C2H3CuN4 (P21/c): theory against experiment

Volume: calculated: r2SCAN+rVV10 9.23 Å³/atom | experiment: 10.10 Å³/atom (293 K, diffraction)